| crystal | symmetry | system | method | remark | result | observed |
|---|---|---|---|---|---|---|
| copper tantalum selenide (Cu3TaSe4) | P-43m | using the Cu3TaS4 cell parameters | PBE | - | hole mass (harmonic mean over directions) 0.582 m_e | - |
| Ga2InP3 | I-4m2 | - | PBE0@PBE | - | calculated smallest direct gap 2.631 eV | - |
| ZrHfSe4 | C2/m | +0.5% biaxial strain parallel to (100) | PBE+D3(BJ) | - | energy relative to the unstrained cell 0.511 meV/atom; mean in-plane stress, positive in tension 0.667 GPa | - |
| Al3Ga5P4As4 | Cm | - | r2SCAN | doubtful | electron effective mass 0.37 electron masses | - |
| CuPt-type GaInAs2 | - | - | optB88-vdW | - | volume 27.2 Å³ per atom | - |
| CdIn2Se2Te2 | Aem2 | - | PBE | - | volume 34.0 Å³ per atom | - |
| Co8Si3Ge | Pm | +1% biaxial strain parallel to (001) | PBE | - | volume 11.0 Å³ per atom | - |
| gallium(II) selenide (GaSe) | - | 2D slab | PBEsol | - | mean distance to the nearest neighbour 2.446 Å; height between the outermost atoms 4.785 Å; lattice constant a 3.741 Å; mean distance from the Se site to its 3 nearest neighbours 2.460 Å | - |
| HfSSe | P3m1 | uniaxial strain ∥ [0001]: +4.5% | PBE+D3(BJ) | - | calculated smallest direct gap 1.571 eV | - |
| Nb3TaSb4 | Cm | - | PBE | - | volume 21.4 Å³ per atom | - |
| Tl3Eu7C2 | Cmmm | - | PBE+U | - | calculated gap between filled and empty bands at the mesh's k-points, which can be wider than the band gap (0 if under 0.1 eV) 0.00 eV | - |
| gallium(II) sulfide (GaS) | - | 2D slab, both in-plane lattice constants changed by +1.2% | RPBE | - | energy relative to the unstrained cell 1.996 meV/atom; mean in-plane stress, positive in tension 1.038 N/m | - |
| LN (LiNbO3) | C2/m | +0.5% biaxial strain parallel to (001) | PBEsol | - | hole mass (harmonic mean over directions) 1.488 m_e; energy relative to the unstrained cell 0.230 meV/atom; mean in-plane stress, positive in tension 1.239 GPa | - |
| Pb2ScTaO6 | Pmm2 | - | LDA | - | electron effective mass 1.01 electron masses | - |
| BiSbSeTe2 | - | 2D slab | r2SCAN+D3(BJ) | doubtful | ionization energy 5.24 eV | - |
| Sn3Cu2Ni6Pd | P-3m1 | -3% biaxial strain parallel to (0001) | PBE | - | density of states within about 0.4 eV of the Fermi level 0.539 states/eV per atom | - |
| Ag8SeS3 | Pm-3m | - | PBE | - | bulk modulus 63 GPa | - |
| SnMgO2 | P4mm | - | PBE+D3(BJ) | - | volume 17.1 Å³ per atom | - |
| Ge2CO6 | C2 | -0.8% biaxial strain in the (001) plane | PBEsol | - | volume 11.0 Å³ per atom | - |
| Mo4S4SeTe3 | Pm | - | r2SCAN+D3(BJ) | - | shortest distance from Se to its first shell of neighbours 2.539 Å; longest distance from Se to its first shell of neighbours 2.545 Å | - |
| CoLiF4 | P21/c | uniaxial strain ∥ [100]: -2% | PBE | not the ground state | magnetic moment 0.67 μB per atom | - |
| molybdenum (Mo) | - | - | r2SCAN | - | elastic constant C44 105.5 GPa; Poisson's ratio (Hill average) 0.301; longitudinal speed of sound in a polycrystal 6.594 km/s; transverse speed of sound in a polycrystal 3.519 km/s; elastic Debye temperature 467.5 K | C44 = 111 GPa (single crystal, 298 K), Poisson's ratio = 0.305 (treated as isotropic solid), longitudinal speed of sound = 6250 m/s, or 6.25 km/s (bcc), transverse speed of sound = 3.47 km/s (ultrasonic), Debye temperature = 380 K (approximate value) |
| Zr2HfO6 | Immm | pressurized to 3 GPa | PBEsol | - | longest distance from Zr to its first shell of neighbours 2.188 Å; change in volume -1.114 % | - |
| NaCl-type silver(I) chloride | - | - | PBE+SOC | - | calculated band gap 0.86 eV | band gap = 3.25 eV (NaCl-type, single crystal, indirect, optical absorption) |
| InBNP | P3m1 | - | r2SCAN | - | formation energy -0.24 eV per atom | - |
| CuBa2Se3 | P-6 | pressurized to 4.5 GPa | LDA | - | calculated band gap 0.00 eV | - |
| Al7InP5As3 | Cm | - | r2SCAN | - | calculated smallest direct gap 1.966 eV | - |
| Al2CuRu | Amm2 | - | PET-OMat-S (machine-learned potential) | - | volume 13.4 Å³ per atom | - |
| BaSc2ZrO6 | P4/mmm | on the lattice of BaAl2ZrO6 | rSCAN | - | electron effective mass 0.61 electron masses | - |
| diiron arsenide (Fe2As) | P4/nmm | ferromagnetic configuration | PBEsol | - | density of states within about 0.2 eV of the Fermi level 0.995 states/eV per atom; spin polarisation near the Fermi level -73.32 %; largest spin moment on one atom 2.191 μB | Fe2As (Cu2Sb type, P4/nmm): ordered moment = 2.05 μB (for Fe, site M(II)) |
| cubic perovskite NbSrO3 | Pm-3m | +1.5% biaxial strain parallel to (110) | PBE | - | volume 13.6 Å³ per atom | unstrained NbSrO3 (Pnma): volume = 13.07 Å³/atom (diffraction) |
| ZrTiO4 | Pmn21 | -1% biaxial strain in the (001) plane | PBEsol | - | electron effective mass 0.94 electron masses | - |